Calculated properties

Experimentally, GaTaO4 (P2/c) has a band gap of 4.61 eV (powder, diffuse reflectance). RS-DDH predicts that GaTaO$_4$ in I4$_1$md has a calculated widest band gap in the vicinity of the Fermi level of 4.521 eV and a calculated electronic gap between occupied and empty levels of 4.521 eV.
DD-RSH-CAM gives Y$_4$Al$_4$O$_{11}$ in Pm (remark: doubtful) a calculated widest band gap in the vicinity of the Fermi level of 3.564 eV.
PBEsol+D3 predicts that ordered In$_{0.875}$Ga$_{0.125}$P$_{0.5}$As$_{0.5}$ in Pmm2 has a calculated widest band gap in the vicinity of the Fermi level of 0.217 eV and a calculated electronic gap between occupied and empty levels of 0.217 eV.
DD-PBE0 gives CaAl$_2$S$_2$Se$_2$ in Cccm a calculated widest band gap in the vicinity of the Fermi level of 4.709 eV and a calculated electronic gap between occupied and empty levels of 4.709 eV.
HSE06 predicts that a neutral Pt vacancy (next to 4 Si, 3 Ti and 1 Zr) in ZrTiPt2Si2 in R3m (24-atom cell) has a calculated widest band gap in the vicinity of the Fermi level of 1.006 eV and a calculated electronic gap between occupied and empty levels of 1.006 eV.
HSE06 predicts that Rh$_\text{In}$ in wolframite-type InVO$_4$ (1 in 4) has a calculated widest band gap in the vicinity of the Fermi level of 2.355 eV and a calculated electronic gap between occupied and empty levels of 2.355 eV.
HISS predicts that S incorporated on the O sublattice (site 1 of 3) in Ba2LaRuO6 in P-1 (1-in-24 replacement) (remark: not the ground state) has a calculated widest band gap in the vicinity of the Fermi level of 2.630 eV, a calculated electronic gap between occupied and empty levels of 2.630 eV, a total spin magnetic moment of the cell of 12 μ_B and a maximum atom-resolved spin moment of 1.993 μ_B.
In experiments on undoped GeBi2Te4 (R-3m), the band gap is 0.18 eV. LDA predicts that P$_\text{Te}$ (3-fold site) in GeBi$_2$Te$_4$ in R$\bar{3}$m (1 in 16) has a calculated widest band gap in the vicinity of the Fermi level of 0.565 eV and a calculated electronic gap between occupied and empty levels of 0.000 eV.